Computed values

At the vdW-DF level, ZrTa3C4 (R-3m, No. 166) shows an atomic volume of 11.9 Å³ per atom. According to DFT-r2SCAN, Nb3W3Co6Ag (Cm, No. 8) ([010]–[001] shear strain: +2.25%) has a near-Fermi-level density of states (DOS, window half-width ≈ 0.4 eV) of 1.014 states/eV per atom, an energy relative to the unstrained structure of 2.104 meV/atom and a shear component of the stress tensor of 2.217 GPa. At the SCAN level, Bi2PbZrO6 (Pmm2, No. 25) shows an effective mass of electrons of 0.58 m_0. According to r2SCAN+D3(BJ), TlGaSeTe (P-3m1) has a calculated band gap of 0.00 eV. At the TPSS level, lutetium(III) telluride (R-3c, No. 167) (remark: doubtful: the result may have an error that comes from the set-up or the analysis) shows an effective mass of electrons of 0.38 m_0. At the AM05 level, Zr10AlIn6Sn (P-31m, No. 162) (in the unit cell of Zr10AlPb6Sn) shows a near-Fermi-level density of states (DOS, window half-width ≈ 0.4 eV) of 0.997 states/eV per atom. According to GFN1-xTB (tight binding), Cu3AuCl4 (I4/mmm, No. 139) has an atomic volume of 18.2 Å³ per atom. According to DFT-PBEsol, ordered In0.5Al0.25Ga0.25N (P3m1, No. 156) (+0.8% axial strain in the [11-20] direction) has an average Poisson strain of -0.220 %. At the DFT-PBEsol level, GaAl2Sb3 (Imm2, No. 44) (remark: doubtful) shows a static relative permittivity of 15.3. At the GW (G₀W₀@LDA) level, Ga2PAs (P3m1) shows a calculated band gap of 1.07 eV. As measured, GaP0.5As0.5 (alloy, F-43m) has a band gap of 2.05 eV. According to DFT-PBE, alarsite (aluminum arsenate) (+0.8% axial strain in the [0001] direction) has an atomic volume of 14.7 Å³ per atom. In the lab, unstrained AlAsO4 (P3121) shows a volume of 13.66 Å³/atom (diffraction). According to MACE-MPA-0 (machine-learned potential), ordered Mg2Sn0.5Si0.5O4 (C2/m, No. 12) has a heat of formation of -2.59 eV per atom. At the DFT-r2SCAN level, Ni7Ge2Si2 (P3m1, No. 156) (at a pressure of 8 GPa) shows an atomic volume of 11.3 Å³ per atom. According to HSE06@PBE, GeSiO3 (Amm2) has a calculated direct band gap of 3.950 eV. According to r2SCAN+rVV10, monoclinic MnSb2S4 (C2/m, No. 12) has a unit-cell edge length a of 12.57 Å, a b-axis length of 3.802 Å, a unit cell dimension c of 15.05 Å, a density of 4.316 g/cm3, an average nearest-neighbor distance of 2.511 Å and an interaxial angle β in the conventional cell of 114.0 deg. In experiments on it, a = 12.747, b = 3.799, c = 15.106 Å (single crystal, single-crystal X-ray diffraction, on the paper's own axes). In experiments on MnSb2S4 (Pnma), the density is 4.512 g/cm³ (single crystal, 295 K, X-ray density, single-crystal X-ray diffraction). According to DFT-r2SCAN, TaReS2Te2 (Imm2) (+1.5% biaxial strain in the (010) plane) has a unit-cell edge length a of 7.203 Å, a b-axis length of 7.484 Å, a unit cell dimension c of 10.44 Å, a density of 8.101 g/cm3, an average nearest-neighbor distance of 2.517 Å and a shortest Ta–X distance (X in the first shell) of 2.362 Å. According to DFT-PBEsol, RuRhAl (P3m1, No. 156) has a calculated band gap of 0.00 eV. According to DFT-PBEsol, SiO2 (C2/c) has an atomic volume of 13.0 Å³ per atom. In the lab, it shows a volume of 17.22 Å³/atom (diffraction). According to DFT-PBE, B20 NiSi (P213) has a bulk modulus K of 180 GPa. As measured, it has a bulk modulus of 161 GPa (powder, diamond anvil cell XRD at room temperature). According to DFT-PBE, VTaC2 (R-3m, No. 166) ((0001) plane strained biaxially by -0.5%) has a unit-cell edge length a of 3.061 Å, a unit cell dimension c of 14.92 Å, a density of 10.54 g/cm3, an average nearest-neighbor distance of 2.143 Å, a shortest Ta–X distance (X in the first shell) of 2.197 Å and a longest Ta–X distance (X = first-shell neighbor) of 2.197 Å. At the PET-OMat-S (machine-learned potential) level, Zn4SnSiO8 (I-4) (-0.5% biaxial strain in the (110) plane) shows a lowest optical-branch frequency at the BZ center (negative for an imaginary mode) of 84.95 1/cm. According to RPBE, LiPtO6Cl (P312, No. 149) has an atomic volume of 11.7 Å³ per atom. At the PET-MAD-S 1.6 (machine-learned potential) level, InGaAlAs3 (P3m1) shows a G_Hill of 34.30 GPa, a Young's modulus (Voigt–Reuss–Hill average) of 86.86 GPa, an elastic constant C11 of 112.5 GPa, an elastic constant C12 of 39.41 GPa, an elastic constant C13 of 31.37 GPa and an elastic constant C33 of 128.3 GPa. At the PET-OMAD-S (machine-learned potential) level, t-hafnia shows an atomic volume of 10.9 Å³ per atom. In experiments on HfO2 (P21/c), the volume is 11.53 Å³/atom (diffraction).